First-principles data

orthorhombic Cd2SnO4 was studied in DD-PBE0, where its computed energy band gap equals 2.44 eV.
Within DFT (r2SCAN), Ba2O5I (space group C2) is found to have a softest optical mode frequency at q = 0 (negative if unstable) of 75.28 1/cm.
PtAu (space group P4/nmm) was studied in r2SCAN+SOC, where its electronic DOS in a window of about ±0.2 eV centered on the Fermi energy equals 0.675 states/eV per atom and its mean Fermi speed equals 4.791 10⁵ m/s.
In4AsBi3 (space group R3m) was studied in DFT (r2SCAN), where its theoretical density equals 6.710 g/cc, its nearest-neighbor distance averaged over all atoms equals 2.817 angstrom, its lattice parameter a equals 4.663 angstrom, its c-axis lattice parameter equals 45.77 angstrom and its mean bond length between the In site and its 4 nearest neighbours equals 2.860 angstrom.
Within DFT (r2SCAN), NbVW2 (space group F-43m) (remark: doubtful: two programs disagree under PBEsol) is found to have an electron-phonon coupling constant λ of 0.444.
ZrAgAu (space group I4mm) (on the lattice of TiAgAu) was studied in DFT (r2SCAN), where its nearest-neighbor distance averaged over all atoms equals 2.794 angstrom and its mean bond length between the Zr site and its 10 nearest neighbours equals 2.839 angstrom.
Within r2SCAN+rVV10, MoBr3 (space group C2/m) (fixed MoCl3 cell) is found to have a nearest-neighbor distance averaged over all atoms of 2.513 angstrom and a mean bond length between the Br site and its 2 nearest neighbours of 2.542 angstrom.
CaBiAsO6 (space group P312) was studied in MACE-MPA-0 (machine-learned potential) (remark: without LO-TO splitting), where its ω_max(Γ) equals 611 1/cm.
Zr3In2Zn (space group P4/mmm) was studied in DFT-LDA, where its E_form equals -0.38 eV/atom.
Within DFT (PBEsol), Ga2AlN2As (space group P3m1) is found to have an E_form of -0.38 eV/atom.
Within hybrid DFT (HSE06), ordered Mo0.25W0.75O2 (space group Pm-3m) is found to have an E_form of -1.72 eV/atom.
Within SCAN, Pb2CdS2Se (space group Cm) (ε_biax = +3% in the (001) plane) is found to have a computed energy band gap of 1.03 eV.
Within DFT (PBEsol), AuInTe4 (space group C2/m) is found to have an average volume per atom of 27.5 Å3/atom.
Pb5SnS5Se (space group P3m1) (+3.6% (0001) biaxial strain, out-of-plane dimension fixed) was studied in DFT (PBEsol), where its strain energy equals 24.89 meV/atom and its mean in-plane stress σ∥ (positive = tensile) equals 3.974 GPa.
Within PBEsol+DMFT, MoTaW4 (space group Cmmm) is found to have a long-time d-shell moment in the paramagnet (maximum over sites) of 0.034 μ_B, a maximum instantaneous local moment of a d shell of 1.727 μ_B and an effective mass enhancement of 1.017.
Within SevenNet-l3i5 (machine-learned potential), Y3SeS2F3 (space group R32) is found to have a S-wave velocity of the polycrystalline material of 2.944 km/s and an elastic-constant Debye temperature TD of 377.8 K.
Within DFT (r2SCAN), LiAgTe (space group F-43m) (remark: without LO-TO splitting) is found to have an ω_max(Γ) of 202 1/cm.
Al4Se3O2 (space group C2/m) was studied in hybrid DFT (HSE06), where its E_form equals -1.31 eV/atom.
Within DFT (r2SCAN), Zr3Se3S2Te (space group P1) (remark: doubtful: it includes the strain energy of another functional's geometry) is found to have an E_form of -1.57 eV/atom.
Rb6OTe2 (space group Fm-3m) was studied in DFT-LDA, where its average volume per atom equals 33.9 Å3/atom.
ordered Hf0.5Ti0.5NbSe4 (space group C2/m) was studied in optPBE-vdW, where its average volume per atom equals 23.7 Å3/atom.
Within hybrid DFT (HSE06), Nb2CuCS2 (space group P3m1) (ε_biax = -1.5% in the (11-20) plane) is found to have an electronic DOS in a window of about ±0.2 eV centered on the Fermi energy of 0.174 states/eV per atom, a strain energy of 6.841 meV/atom and a mean in-plane stress σ∥ (positive = tensile) of -5.132 GPa.
Within DD-r2SCANH, ordered Bi2Te1.5S1.5 (space group Pmn21) (applied [010]–[100] shear of +1.5%) is found to have a computed direct band gap of 1.261 eV. Experiment gives unstrained Bi2Te1.5S1.5 (alloy, R-3m) a band gap of 0.2 eV (ARPES at 10-80 K).
Within MS-B86bl, Pb3ZnSe4 (space group I-42m) is found to have a computed energy band gap of 0.92 eV.